Crystal  Space group  Method  Remark  Result  measured
EuCdGeSe4  Ama2  HSE06+D3  in its own antiferromagnetic order  magnetic moment per atom 0.00 μB/atom  -
B1 LaP  -  BLYP  -  formation energy -1.68 eV atom⁻¹  formation enthalpy -72.2 kcal/mol (NaCl type)
calcite-type FeBO3  R-3c  HSE06+D3  D3 may have made this false  computed minimum direct band gap 3.71 eV  -
Mn3Al2Si3O12  Ia-3d  rev-vdW-DF2  -  Mn spin moment 4.24 Bohr magnetons  -
BaCoF4  Cmc21  r²SCAN+D4  -  formation energy -3.25 eV atom⁻¹  -
γ-CuI  -  revPBE  -  second-order elastic constant C33 44.2 GPa; second-order elastic constant C44 20.5 GPa; second-order elastic constant C66 20.5 GPa  C44 18.2 GPa (sphalerite)
β-FeSO4  -  revPBE  -  formation energy -1.07 eV atom⁻¹  FeSO4 (phase not stated): formation enthalpy -217.2 kcal/mol
L21 Pd2ZrIn  -  optB88-vdW  -  cell parameter a 6.616 Å  a = 6.553 Å (polycrystal, powder X-ray diffraction)
Ba3GeS5  Pnma  r²SCAN+D3  -  formation energy -1.91 eV atom⁻¹  -
Li2EuGeS4  I-42m  revPBE  -  Eu spin moment 6.85 Bohr magnetons  -
Al2W3O12  Pbcn  r²SCAN, harmonic  without LO-TO splitting  ω_max(Γ) 1059 cm^-1  -
Bi4Ge3O12  I-43d  r2SCAN  -  ε_∞ 4.20  electronic permittivity 4.335 (cubic eulytite, single crystal, 300 K, IR reflectivity)